GGA-PBEsol run on Al4As3GaN2 in I-4m2, tetragonal finished: volume per atom = 16.8 Å^3/atom
PET-OMAD-S (machine-learned potential) run on B2Ga5InP8 in R3m, rhombohedral, -0.8% uniaxial strain along [0001] finished: volume per atom = 18.4 Å^3/atom
LAK run on Bi4Ir4S3Te in R3, rhombohedral finished: volume per atom = 22.0 Å^3/atom
GGA-PBEsol run on Hg2Se6SnZn3 in C2, monoclinic finished: volume per atom = 21.1 Å^3/atom
r2SCAN meta-GGA run on ordered HgS0.5Se0.5 in Pmmn, orthorhombic finished: volume per atom = 22.5 Å^3/atom
r2SCAN meta-GGA run on Ag5Lu in C2/m, monoclinic finished: volume per atom = 18.6 Å^3/atom
SevenNet-l3i5 (machine-learned potential) run on Fe7Ni5 in Pmm2, orthorhombic finished: volume per atom = 11.3 Å^3/atom
PET-OMat-S (machine-learned potential) run on Ir4MgSc in F-43m, cubic, -0.5% uniaxial strain along [111] finished: volume per atom = 16.8 Å^3/atom
r2SCAN meta-GGA run on Ni3Zr2 in Cmce, orthorhombic finished: volume per atom = 15.2 Å^3/atom
HSE06 hybrid DFT run on Ta3WTi2C6 in P-3m1 finished: volume per atom = 10.5 Å^3/atom
GAM run on Co3Ge in Fm-3m, cubic finished: volume per atom = 11.4 Å^3/atom
r2SCAN meta-GGA run on Bi2MoO6 in Aea2, orthorhombic finished: volume per atom = 14.1 Å^3/atom; vs experiment: Bi2MoO6 (Pca21): volume = 13.59 Å³/atom (diffraction)
PET-OMAD-S+D3(BJ) (machine-learned potential) run on ordered In0.25Ga0.75S in R3m, rhombohedral, at 8 GPa finished: volume per atom = 18.7 Å^3/atom
optB86b-vdW run on tetradymite-type Bi2SeTe2 in R-3m, rhombohedral, +3% uniaxial strain along [11-20] finished: volume per atom = 32.9 Å^3/atom
PET-OMAD-S (machine-learned potential) run on Ag3I6Rb in Cmmm, orthorhombic, at 6 GPa finished: volume per atom = 29.6 Å^3/atom
GGA-PBEsol run on Fe2Pt in P-3m1, trigonal finished: volume per atom = 12.9 Å^3/atom
rVV10 run on ReS4Sn in C2/m, monoclinic, at 6 GPa finished: volume per atom = 19.0 Å^3/atom
PET-OMat-S+D3(BJ) (machine-learned potential) run on C12H12O4 in C2/m (remark: doubtful: it relaxed to a cell whose proportions differ from the given one's by over 8%) finished: volume per atom = 9.0 Å^3/atom; vs experiment: volume = 9.20 Å³/atom (293 K, diffraction)
r2SCAN+SOC run on ordered GaSe0.2S0.8 in Immm, orthorhombic finished: volume per atom = 18.3 Å^3/atom
GGA-PBEsol run on MnB (manganese monoboride) in I4_1/amd, tetragonal finished: volume per atom = 8.0 Å^3/atom; vs experiment: MnB (Pnma): volume = 8.58 Å³/atom (diffraction)
r2SCAN meta-GGA run on AlFeGe in I4mm, tetragonal finished: volume per atom = 13.1 Å^3/atom
MACE-MPA-0 (machine-learned potential) run on AsLi3S3Te in R3m, rhombohedral finished: volume per atom = 30.5 Å^3/atom
rev-vdW-DF2 run on As2Bi2Se3Te3 in R3m, rhombohedral finished: volume per atom = 28.5 Å^3/atom
r2SCAN meta-GGA run on Cd6S5Se in R3m, rhombohedral finished: volume per atom = 26.1 Å^3/atom